Simulation summary

Within r2SCAN meta-GGA, Nb2Mn3Ga (space group P63/mmc) is found to have a compression modulus of 117 GPa.

Within r2SCAN meta-GGA, TiMnRuGe (space group #119) is found to have a compression modulus of 169 GPa.

Within r2SCAN meta-GGA, WBC (space group #62) is found to have a compression modulus of 360 GPa.

CuZn<sub>9</sub>O<sub>10</sub> (space group #1) was studied in r²SCAN+U+rVV10, where its compression modulus equals 152 GPa.

Os7Ir3B10 (space group P-6m2) (no spin) was studied in r2SCAN meta-GGA, where its compression modulus equals 360 GPa.

ZrCrSi (space group #189) (without spin polarization) was studied in r2SCAN meta-GGA, where its compression modulus equals 174 GPa.

Within r2SCAN meta-GGA, cubic perovskite BaMoO3 (space group Pm-3m) is found to have a compression modulus of 184 GPa.

Within r²SCAN+U, FeO<sub>2</sub> (space group #122) is found to have a compression modulus of 21 GPa.

VSiO3 (space group C2/c) was studied in r²SCAN+U, where its compression modulus equals 148 GPa.

SrMn3O4 (space group Cc) was studied in r²SCAN+U, where its compression modulus equals 82 GPa.

Within r2SCAN meta-GGA, Y<sub>2</sub>Mn<sub>3</sub>Al (space group #166) is found to have a compression modulus of 64 GPa.

Within r2SCAN meta-GGA, NbO2F (space group Imma) is found to have a compression modulus of 175 GPa. When NbO2F (Pm-3m) is measured, the bulk modulus is 24.8 GPa.

Sr<sub>7</sub>CoRh<sub>2</sub> (space group #36) was studied in r2SCAN meta-GGA, where its compression modulus equals 24 GPa.

Mg<sub>2</sub>NiTi<sub>5</sub>N<sub>8</sub> (space group #12) was studied in r2SCAN meta-GGA, where its compression modulus equals 226 GPa.

Ca<sub>3</sub>Al<sub>2</sub>Si<sub>3</sub>O<sub>12</sub> garnet was studied in r2SCAN meta-GGA, where its compression modulus equals 171 GPa. Experimentally, it has a bulk modulus of 166.6 GPa (grossular garnet, 300 K, isothermal, from adiabatic modulus).

KClO<sub>3</sub> (space group #217) was studied in r2SCAN meta-GGA, where its compression modulus equals 21 GPa.

Within r2SCAN meta-GGA, Ti<sub>3</sub>CoN (space group #221) is found to have a compression modulus of 183 GPa.

Within r2SCAN meta-GGA, PbPtSe (space group #198) is found to have a compression modulus of 102 GPa.

Pd3Au5 (space group P-6m2) was studied in r2SCAN meta-GGA, where its compression modulus equals 166 GPa.

Sr3AsP (space group R3c) was studied in r2SCAN meta-GGA, where its compression modulus equals 35 GPa.

La<sub>2</sub>CoAs<sub>4</sub> (space group #6) was studied in r2SCAN meta-GGA, where its compression modulus equals 74 GPa.

Co<sub>3</sub>ZnAl<sub>2</sub> (space group #123) was studied in DFT (PBEsol), where its compression modulus equals 193 GPa.

Within r2SCAN meta-GGA, Sr<sub>3</sub>MnO<sub>4</sub> (space group #29) is found to have a compression modulus of 90 GPa.

ScPdB (space group #63) was studied in r2SCAN meta-GGA, where its compression modulus equals 155 GPa.

Within r2SCAN meta-GGA, CuFeTeS (space group P3m1) is found to have a compression modulus of 64 GPa.

Within r2SCAN meta-GGA, tetragonal TiBe<sub>12</sub> is found to have a compression modulus of 129 GPa. As measured, TiBe12 (I4/mmm) has a bulk modulus of 117 GPa.

orthorhombic SiP (space group #36) was studied in r²SCAN+rVV10, where its compression modulus equals 36 GPa.

Within r²SCAN+U, SrFeMoO4 (space group Pmc2_1, #26) is found to have a compression modulus of 168 GPa.

Within DFT (PBEsol), LaCo<sub>9</sub>Si<sub>4</sub> (space group #140) is found to have a compression modulus of 213 GPa.

Within r2SCAN meta-GGA, V<sub>10</sub>Si<sub>6</sub>B (space group #162) is found to have a compression modulus of 213 GPa.

LaCuTc<sub>2</sub>O<sub>6</sub> (space group #137) was studied in r²SCAN+U, where its compression modulus equals 200 GPa.

Within r2SCAN meta-GGA, LaMn<sub>2</sub>GeSi (space group #107) is found to have a compression modulus of 83 GPa.